## Be₃HgS₂Te₂ (space group P3m1)
GGA-PBEsol results
D_calc: 5.463 g/cm^3
⟨dNN⟩: 2.270 angstrom
cell parameter a: 3.865 angstrom
lattice constant c: 25.70 angstrom
mean distance between the beryllium site and the 4 closest atoms: 2.337 angstrom

## ordered SnSSe₀.₅Te₀.₅ (space group P3m1)
PBE+D3 results
remark: without LO-TO splitting
maximum zone-center phonon frequency (no LO-TO splitting): 298 cm-1

## ordered InP₀.₅As₀.₅ (space group R3m), uniaxially strained by +2% along [11-20]
GFN1-xTB (tight binding) results
E_strain: 1.816 meV atom⁻¹
axial stress under uniaxial loading (tensile positive): 1.073 GPa

## PtS₄W (space group P-6m2), ε_biax = +2% in the (0001) plane, all other strains zero
PBE+D3(BJ) results
average DOS within approximately ±0.2 eV of the Fermi level: 0.473 states/eV per atom
E_strain: 8.527 meV atom⁻¹
direction-averaged in-plane stress σip (positive for tension): 3.855 GPa

## AuAg2Bi2 (space group Cmce), -1.2% biaxial strain in the (100) plane
RPBE results
remark: doubtful
average DOS within approximately ±0.2 eV of the Fermi level: 0.447 states/eV per atom

## In2Ga5AlP8 (space group P3m1), +3% uniaxial strain along [1-100]
PET-OMAD-S (machine-learned potential) results
E_strain: 6.098 meV atom⁻¹
axial stress under uniaxial loading (tensile positive): 3.068 GPa

## IrO₈Ru₃ (space group C2/m), (001) biaxial strain, ε = -0.75%
r²SCAN results
average DOS within approximately ±0.4 eV of the Fermi level: 0.488 states/eV per atom
E_strain: 1.213 meV atom⁻¹
direction-averaged in-plane stress σip (positive for tension): -2.365 GPa

## 1T-PtSe₂
rev-vdW-DF2 results
D_calc: 9.498 g/cm^3
⟨dNN⟩: 2.539 angstrom
cell parameter a: 3.785 angstrom
lattice constant c: 4.976 angstrom
mean distance between the platinum site and the 6 closest atoms: 2.539 angstrom
experiment: density = 9.53 g/cm³, a = 3.728, c = 5.081 Å (Cd(OH)2 type, 293 K, X-ray powder diffraction)

## ZnCdTe2 (space group P3m1), -0.75% uniaxial strain along [11-20]
GGA-PBE results
hole effective mass (harmonic mean over directions): 0.218 mₑ
E_strain: 0.304 meV atom⁻¹
axial stress under uniaxial loading (tensile positive): -0.333 GPa

## Fe2MnPtNi4 (space group Pmm2)
GGA-PBEsol results
remark: not the ground state
average DOS within approximately ±0.2 eV of the Fermi level: 0.984 states/eV per atom
DOS spin polarization near EF: -33.03 %
maximum atom-resolved spin moment: 3.069 μ_B

## cubic HgTe (space group F-43m), in the CdTe lattice
PET-OMAD-S (machine-learned potential) results
remark: without LO-TO splitting
maximum zone-center phonon frequency (no LO-TO splitting): 112 cm-1
experiment: HgTe (zinc blende, F-43m): highest zone-centre phonon = 116 cm⁻¹ (film, 1.5 K, resonant Raman scattering)

## Pb2GeSi5 (space group Cm), -1% uniaxial strain along [010]
r²SCAN results
average DOS within approximately ±0.2 eV of the Fermi level: 0.067 states/eV per atom
E_strain: 0.905 meV atom⁻¹
axial stress under uniaxial loading (tensile positive): -1.100 GPa

## ordered AlP₀.₇₅As₀.₂₅ (space group Amm2), uniaxially strained by +1.2% along [010]
PET-OMAD-S+D3(BJ) (machine-learned potential) results
E_strain: 0.907 meV atom⁻¹
axial stress under uniaxial loading (tensile positive): 1.235 GPa

## N₄Nb₂TaV (space group P-6m2), P-6m2 ordering, 9% unlike pairs
r²SCAN results
theoretical band-gap energy: 0.0 eV

## Al₄Cu₃LiO₈ (space group C2), (010) biaxial strain, ε = -1%
GGA-PBEsol results
maximum first-shell bond length around copper: 1.916 angstrom
lattice strain perpendicular to the (010) planes: 1.205 %

## ordered PbZr₀.₅Ti₀.₅O₃ (space group Amm2), uniaxially strained by +1% along [100]
vdW-DF-C09 results
hole effective mass (harmonic mean over directions): 0.545 mₑ

## AgBr₆Rb₂Sc (space group Fm-3m), (111) biaxial strain, ε = +4.5%
rSCAN results
me*: 0.55 mₑ

## ordered AlAs₀.₅Sb₀.₅ (space group R3m)
GGA-PBEsol results
B0: 61 GPa

## BiO₆Pb₂Sc (space group Amm2)
GGA-PBEsol results
remark: without LO-TO splitting
maximum zone-center phonon frequency (no LO-TO splitting): 638 cm-1

## Sr2HfTiO6 (space group Fm-3m), +2.4% biaxial strain in the (001) plane
PET-MAD-S 1.6 (machine-learned potential) results
E_strain: 16.50 meV atom⁻¹
direction-averaged in-plane stress σip (positive for tension): 8.151 GPa

## Pt₃S₂Se₄ (space group P-3m1), uniaxially strained by +1.5% along [11-20]
r2SCAN+rVV10 results
remark: doubtful
average DOS within approximately ±0.2 eV of the Fermi level: 0.141 states/eV per atom

## Al₃AsPSb (space group P3m1), in the Ga₃PAsSb lattice
LDA results
remark: without LO-TO splitting
maximum zone-center phonon frequency (no LO-TO splitting): 428 cm-1

## Cr₂GeI₂Pb, nanosheet, biaxial in-plane strain ε = +0.5%
GGA-PBE results
⟨dNN⟩: 2.793 angstrom
thickness between the outermost atoms: 7.848 angstrom
shortest I nearest-neighbour distance: 2.816 angstrom
maximum first-shell bond length around iodine: 2.873 angstrom

## ordered Ta₀.₅Nb₀.₅ZrSi₂ (space group Pmmm)
PET-MAD-S 1.6 (machine-learned potential) results
lowest optical phonon frequency at Γ (imaginary shown as negative): -102.2 cm-1

## Cs2AgYCl6 (space group Fm-3m), +1% biaxial strain in the (001) plane
LDA results
average volume per atom: 28 Å^3/atom

## HLiO (space group P4/nmm)
PBE0@PBE results
theoretical minimum direct band gap: 6.934 eV

## Fe₂Pd₃Pt₂ (space group I4/mmm)
GGA-PBE results
magnetic moment: 1.0 μ_B/atom

## CrCuS₂ (space group R-3m)
GGA-PBEsol results
cell parameter a: 3.466 angstrom
lattice constant c: 20.29 angstrom
D_calc: 4.240 g/cm^3
⟨dNN⟩: 2.183 angstrom
experiment: a = 3.482, c = 18.686 Å (rhombohedral)

## white tin (Sn)
GGA-PBEsol results
cell parameter a: 5.810 angstrom
lattice constant c: 3.172 angstrom
D_calc: 7.363 g/cm^3
⟨dNN⟩: 3.011 angstrom
shortest Sn nearest-neighbour distance: 3.011 angstrom
maximum first-shell bond length around tin: 3.172 angstrom
experiment: a = 5.832, c = 3.182 Å (tetragonal, powder, 298 K, X-ray diffraction), density = 7.28 g/cm³ (white tin, 293 K)

## ordered Mg₀.₃₇₅Zn₀.₆₂₅O (space group Pm), Pm ordering, 42% unlike pairs
RPBE results
remark: doubtful: it includes the strain energy of another functional's geometry
energy measured from that of the Pm ordering with an unlike-pair fraction of 46%: 0.807 meV atom⁻¹

## In2SiS (space group R3m)
GGA-PBEsol results
theoretical band-gap energy: 0.0 eV

## PtCu3As2 (space group P-4m2)
LDA results
average DOS within approximately ±0.2 eV of the Fermi level: 0.374 states/eV per atom